Computed values

| formula | symmetry | system | theory | remark | result | lab value |
|---|---|---|---|---|---|---|
| tellurium dioxide (TeO2) | - | (001)-oriented slab, thickness ≈ 9 Å, Si substituted for the outermost Te | PW91 | - | ionization energy 6.45 eV | - |
| magnesium dichloride (MgCl2) | No. 51 | two-dimensional (2D) nanosheet, number of layers: 1 | TPSS | - | mean electron effective mass 0.40 m_e | - |
| VGe2As | No. 160 | two-dimensional (2D) nanosheet, number of layers: 1 | LDA | - | cleavage energy 0.73 J/m2 | - |
| BaSrTiSnO6 | Pmm2 | - | r2SCAN0 | doubtful: it includes the strain energy of another functional's geometry | energy of mixing from Ba2TiSnO6 and Sr2TiSnO6 in the P4mm structure 3.846 meV/atom | - |
| Cu6Ni (1 0 0) | No. 12 | 8.3 Å thick layer | PBEsol | - | theoretical band gap 0.00 eV | - |
| platinum(IV) sulfide (PtS2) | No. 164 | two-dimensional (2D) nanosheet, 2 layers thick | PBE+D3(BJ) | - | electron affinity 4.73 eV | - |
| MoW3S8 | No. 187 | - | HSE06@PBE | - | theoretical widest gap near the Fermi level 1.343 eV; theoretical gap between filled and empty levels 1.343 eV | Mo0.25W0.75S2 (alloy, P63/mmc): band gap = 2.27 eV (1 layer, 300 K, scanning tunnelling spectroscopy) |
| LiCo2 | P63/mmc | - | r2SCAN | - | density of states within about 0.4 eV of the Fermi level 0.674 states/eV per atom; spin polarisation near the Fermi level -63.95 %; largest spin moment on one atom 1.935 μB | - |
| BiSbSeTe2 | No. 160 | two-dimensional (2D) nanosheet, 2 layers thick | r2SCAN+D4 | doubtful | electron affinity 4.12 eV | - |
| Al2PAs | P-4m2 | - | PBE+D3 | doubtful: it includes the strain energy of another functional's geometry | formation energy -0.55 eV/atom | - |
| M'-yttrium tantalate | No. 13 | - | LDA | doubtful: it includes the strain energy of another functional's geometry | formation energy -3.74 eV/atom | formation enthalpy = -2067 kJ/mol (M' monoclinic, powder, 298 K, oxide melt solution calorimetry with literature oxide enthalpies) |
| rock-salt lanthanum phosphide (0 0 1) | - | 15.1 Å thick layer | WC | doubtful: it includes the strain energy of another functional's geometry | surface energy 0.69 J/m2 | - |